DFT results

MnBaF6 in R-3m; r2SCAN+U; average volume per atom: 14 Å3/atom
HgLiPO4 in P-42_1m; r2SCAN+rVV10; average volume per atom: 12 Å3/atom [experiment: volume 12.14 Å³/atom (293 K, diffraction)]
AlCaH5 in P2_1/c; DFT-r2SCAN; average volume per atom: 10 Å3/atom [experiment: volume 10.15 Å³/atom (diffraction)]
CaHfB2O6 in R-3; DFT-r2SCAN; average volume per atom: 11 Å3/atom
La2MnTiO6 in P21/c; r2SCAN+U; average volume per atom: 13 Å3/atom
SbAsTeSe2 in R3m; r2SCAN+rVV10; average volume per atom: 27 Å3/atom
Cs2UTe3 in C2/m; r2SCAN+rVV10; average volume per atom: 44 Å3/atom
ullmannite-type NiSbSe; DFT-r2SCAN; average volume per atom: 19 Å3/atom [experiment: volume 18.79 Å³/atom (diffraction)]
SC16 GaAs; DFT-r2SCAN; average volume per atom: 21 Å3/atom [experiment: GaAs (F-43m): volume 22.59 Å³/atom (diffraction)]
CuBiO2 in C2/m; DFT-r2SCAN; average volume per atom: 17 Å3/atom
FeLiAs in P4/nmm; DFT-r2SCAN; average volume per atom: 16 Å3/atom [experiment: volume 14.94 Å³/atom (100 K, diffraction)]
ZnMgO2 in P3m1; DFT-r2SCAN; average volume per atom: 11 Å3/atom